[PBE+D3(BJ)] orthorhombic AlI2Pd4Ti [Imm2, No. 44], (001) biaxial strain, ε = +2.4%: V/N = 20.3 A^3/atom
[SevenNet-0 (machine-learned potential)] LaBiAl2O6 [P-3m1]: V/N = 13.4 A^3/atom
[r2SCAN+D3(BJ)] trigonal ordered InP0.5As0.5 [P3m1, No. 156]: V/N = 26.6 A^3/atom
[PBEsol] monoclinic GeN4SiZn2 [Pc, No. 7]: V/N = 10.8 A^3/atom
[r²SCAN] chalcopyrite magnesium silicon nitride [I-42d, No. 122]: V/N = 10.5 A^3/atom
[PBE] orthorhombic NbO8Ti2W [Imm2, No. 44]: V/N = 11.3 A^3/atom
[PBEsol] orthorhombic LaMoP3 [Ama2, No. 40]: V/N = 23.3 A^3/atom
[PBEsol] hexagonal Mg2O3Zn [P-6m2, No. 187], +2.4% [1-100] uniaxial strain: V/N = 11.3 A^3/atom
[PBEsol] FeB-type zirconium monosilicide: V/N = 17.3 A^3/atom; vs experiment: volume = 17.41 Å³/atom (diffraction)
[r²SCAN] trigonal Ga5InN6 [P3m1, No. 156]: V/N = 12.1 A^3/atom
[LDA] orthorhombic Al2As3B4N3 [Amm2, No. 38]: V/N = 14.2 A^3/atom
[r²SCAN] cubic As4Ge3 [I-43d, No. 220], (001) biaxial strain, ε = +0.8%: V/N = 23.3 A^3/atom